With LDA, we obtain for NbMoTiVO8 in Cm (remark: doubtful) a maximum local spin moment of 0.808 μ_B.
With GGA-PBEsol, we obtain for Zn2SeTe in P3m1 (+3% (0001) biaxial strain, out-of-plane dimension fixed) a lowest zone-centre optic mode frequency (negative when imaginary) of 46.72 cm^-1.
Calculations on AgO (silver(II) oxide) in P42/mmc (under biaxial strain of +1.5% in the (001) plane) with r²SCAN yield an atomic volume of 15 Å3/atom. In experiments on unstrained AgO (C2/c), the volume is 13.33 Å³/atom (diffraction).
Calculations on cubic hafnium oxide in Fm-3m with GGA-PBE yield a ν_H of 0.305, a polycrystalline longitudinal elastic wave velocity v_l of 6.132 km/s, a transverse sound velocity v_t of the polycrystalline aggregate of 3.248 km/s and a Debye temperature Θ_D from the average sound velocity of 487.9 K. In the lab, HfO2 (P21/c) shows a Debye temperature of 484 K (polycrystal, from elastic constants, from sonic-resonance elastic moduli). In the lab, HfO2 (phase not stated) shows a Poisson's ratio of 0.25 (bulk value).
With GGA-PBEsol, we obtain for Sc3Y3AlN7 (scandium yttrium aluminum nitride) in Cm an atomic volume of 12 Å3/atom.
Calculations on CaI2 (calcium iodide) in Pnnm with GW (G₀W₀@PBE) yield a theoretical E_g (direct) of 5.510 eV.
Calculations on InSc2N3 (indium scandium nitride) in Cmcm with GGA-PBE yield a theoretical VBM–CBM gap of 1.4 eV.
Calculations on RuCu2Al6 intermetallic in I4/mmm (under 4.5 GPa pressure) with r²SCAN yield an atomic volume of 16 Å3/atom.
Calculations on B3P2As in Cmc21 with r²SCAN yield an atomic volume of 12 Å3/atom.
With GGA-PBE, we obtain for LaLuAl2O6 (lanthanum lutetium aluminum oxide) in P4/mmm a theoretical E_g (direct) of 3.416 eV.
Calculations on Sc7InN8 (scandium indium nitride) in C2/m (under biaxial strain of +0.5% in the (010) plane) with GGA-PBE yield a hole conductivity effective mass (directional harmonic mean) of 0.391 mₑ, an E_strain of 0.781 meV per atom and a direction-averaged in-plane stress σ_ip (positive for tension) of 2.153 GPa.
With GGA-PBEsol, we obtain for SiGe in P63/mmc a bulk modulus K of 84 GPa.
With PET-OMAD-S (machine-learned potential), we obtain for a free-standing 2D crystal of MoO3 (molybdenum trioxide) (both in-plane lattice constants changed by -0.8%) an E_strain of 1.132 meV per atom and an average in-plane stress (tensile positive) of -1.325 N/m.
With r2SCAN+rVV10, we obtain for Sb2AlP3 in Cm a density of states within about 0.4 eV of the Fermi energy of 0.281 states/eV per atom.
With r²SCAN, we obtain for CaBe3O4 (calcium beryllium oxide) in P-62c a ΔH_f of -3.0 eV per atom.
With PET-OMat-S (machine-learned potential), we obtain for HfSTe in R3m (remark: doubtful: it includes the strain energy of another functional's geometry) a ΔH_f of -1.0 eV per atom.
Calculations on InGaTe2 (indium gallium telluride) in R-3m with GGA-PBEsol yield a lattice constant a of 4.218 angstrom, a c-axis lattice parameter of 20.88 angstrom, a density ρ of 6.809 g cm⁻³ and an average distance from each atom to its closest neighbor of 2.969 angstrom.
With LDA, we obtain for ScGaN2 (scandium gallium nitride) in P3m1 a density ρ of 4.754 g cm⁻³, an average distance from each atom to its closest neighbor of 1.967 angstrom, a lattice constant a of 3.332 angstrom, a c-axis lattice parameter of 5.185 angstrom and a ⟨d⟩ from the Sc site to its 4 NNs of 2.043 angstrom.
With MACE-MPA-0 (machine-learned potential), we obtain for HfPtSe4 (hafnium platinum selenide) in P2/m (remark: doubtful: it includes the strain energy of another functional's geometry) a ΔH_f of -0.7 eV per atom.
Calculations on c-boron arsenide with GW (G₀W₀@PBEsol) yield a theoretical E_g (direct) of 4.080 eV. In the lab, it shows a smallest direct gap of 4.12 eV (298 K, ellipsometry).
With WC, we obtain for HfTiN2 (hafnium titanium nitride) in C2/m a density of states within about 0.2 eV of the Fermi energy of 0.397 states/eV per atom.
With LDA, we obtain for InGa4AlP6 in R3 (-1% biaxial strain in the (0001) plane) a theoretical E_g (direct) of 1.295 eV.
With r2SCAN+D3(BJ), we obtain for InAlAsSb in R3m an atomic volume of 28 Å3/atom.
With LAK, we obtain for Mo2SSe2Te in P21/m (under biaxial strain of +2.4% in the (001) plane) an electron band mass of 0.71 mₑ.